Simulation summary

r2SCAN predicts that SrAl2SnO6 [P4/mmm] has a mean atomic volume of 10.2 Å3/atom. PBEsol predicts that SnPbSi2Ge4 [I-4] (-1% biaxial strain in the (001) plane) has a mean atomic volume of 25.0 Å3/atom. PBE gives NaMgSb [P4/nmm] (-1.2% biaxial strain in the (001) plane) a mean atomic volume of 27.4 Å3/atom. Experiment gives unstrained NaMgSb (P4/nmm) a volume of 27.57 Å³/atom (diffraction). LDA gives cubic barium fluoride [Fm$\bar{3}$m] (+1.6% uniaxial strain along [111], other dimensions held) a computed minimum direct band gap of 6.323 eV. In the lab, unstrained BaF2 (fluorite, Fm-3m) shows a smallest direct gap of 11.0 eV (single crystal, Γ15-Γ1 interband transition, above exciton peak, reflection spectra). PBEsol gives beta-tantalum metal [P4$_2$/mnm] (-2% uniaxial strain along [001]) an a of 10.19 Å, a c lattice constant of 5.175 Å, a mass density of 16.77 g/cm³, an average nearest-neighbor distance of 2.697 Å, a minimum distance from Ta to its nearest neighbors of 2.583 Å and a first-shell Ta bond distance (max.) of 3.333 Å. Experimentally, unstrained Ta (β, P42/mnm) has a = 10.194, c = 5.313 Å and a density of 16.326 g/cm³. LDA gives cubic SnSi$_7$ [P$\bar{4}$3m] a polycrystalline shear modulus in the Voigt-Reuss-Hill approximation of 57.92 GPa, a Young's modulus E in the Hill approximation of 142.4 GPa, an elastic constant C$_{11}$ of 146.6 GPa, an elastic constant C$_{12}$ of 58.18 GPa, an elastic constant C$_{44}$ of 69.38 GPa and a ν (Hill average) of 0.229. optB86b-vdW gives a 2D sheet of CoMnBr$_4$ a vacuum work function of 5.77 eV. MACE-MPA-0 (machine-learned potential) gives monoclinic In$_3$AlO$_6$ [Cm] (remark: without LO-TO splitting) a highest Γ-point phonon frequency of 669 cm^-1. AM05 gives tetragonal Sr$_2$TiRuO$_6$ [I4/m] a net magnetization of 0.19 μ_B/atom. PBEsol gives tetragonal FePb$_2$ [P4$_2$/mnm] a mean atomic volume of 23.6 Å3/atom. MACE-MPA-0 (machine-learned potential) predicts that orthorhombic Nb$_3$ZrO$_8$ [Pmm2] has a lowest optical phonon frequency at Γ (imaginary shown as negative) of -98.83 cm^-1. PBEsol predicts that HgZnS2 [P3m1] (-3.6% biaxial strain in the (0001) plane, other dimensions held) has a lowest optical phonon frequency at Γ (imaginary shown as negative) of 25.41 cm^-1. optB88-vdW gives monoclinic Cd$_3$Zn$_2$S$_3$Se$_2$ [Cm] an orientationally averaged effective hole mass (harmonic average) of 0.252 mₑ. HSE06@PBE gives hexagonal germanium carbide (GeC) [P6$_3$mc] (on the lattice of SiC) a computed minimum direct band gap of 4.939 eV. PW91 predicts that Cd6S3SeTe2 [P3m1] has a mean atomic volume of 29.3 Å3/atom. SevenNet-0 (machine-learned potential) gives rock-salt vanadium mononitride [Fm$\bar{3}$m] a mean atomic volume of 8.8 Å3/atom. In the lab, it shows a volume of 8.77 Å³/atom (diffraction). PBE0@PBE gives wurtzite GaN [P63mc] a computed minimum direct band gap of 3.607 eV. When it is measured, the band gap is 3.4 eV (wurtzite, at Γ). PBEsol+D3(BJ) gives tetragonal potassium tetrafluoroaurate (KAuF$_4$) [I4/mcm] a computed band gap of 2.36 eV. MACE-MPA-0 (machine-learned potential) gives rhombohedral cadmium gallate (CdGa$_2$O$_4$) [R3m] a lowest optical phonon frequency at Γ (imaginary shown as negative) of 76.05 cm^-1. PBE gives SiGe [C2/c] (at 1 GPa) a mean atomic volume of 21.8 Å3/atom. r2SCAN gives tetragonal SrC2 [I4/mmm] a mean atomic volume of 19.1 Å3/atom. Experimentally, it has a volume of 19.09 Å³/atom (diffraction). LDA predicts that monoclinic Bi$_4$NO$_4$I [C2/m] has a computed band gap of 0.19 eV. PBE predicts that orthorhombic disilicon dinitride oxide (Si$_2$N$_2$O) [Cmc2$_1$] (-0.5% uniaxial strain along [001]) has an E(ε) − E(0) of 0.326 meV/atom and a uniaxial stress (tension positive) of -1.517 GPa. r2SCAN predicts that tetragonal SnMgO$_2$ [P4mm] (remark: doubtful: it includes the strain energy of another functional's geometry) has an E$_{form}$ of -1.89 eV per atom. MACE-MPA-0 (machine-learned potential) predicts that Sn3Ge3P5N3 [P-6] (remark: doubtful: it relaxed to a cell whose proportions differ from the given one's by over 8%) has a mean atomic volume of 20.3 Å3/atom. PET-MAD-S 1.6 (machine-learned potential) gives orthorhombic Rh$_2$InGe$_3$ [Fmm2] an incompressibility of 127 GPa. PBE+D3(BJ) predicts that monoclinic WMoTe$_4$ [P2$_1$/m] has a mean atomic volume of 24.5 Å3/atom. PBEsol predicts that monoclinic titanium orthosilicate (TiSiO$_4$) [P2] (remark: without LO-TO splitting) has a highest Γ-point phonon frequency of 1114 cm^-1. PBE+D3(BJ) gives orthorhombic In$_2$GaPAs$_2$ [Imm2] a mean atomic volume of 25.7 Å3/atom. PET-OMAD-S (machine-learned potential) gives monoclinic Sn$_4$SiGeN$_8$ [Pm] an E$_{form}$ of -0.05 eV per atom. HSE06 predicts that a 2D sheet of ZnSnBr$_6$ (+4% biaxial strain in its plane) has an electron affinity (EA) of 4.99 eV. r2SCAN+D4 predicts that 2H-copper indium oxide [P6$_3$/mmc] has a polycrystalline shear modulus in the Voigt-Reuss-Hill approximation of 39.38 GPa, a Young's modulus E in the Hill approximation of 108.2 GPa, an elastic constant C$_{11}$ of 193.4 GPa, an elastic constant C$_{12}$ of 82.59 GPa and an elastic constant C$_{13}$ of 112.3 GPa.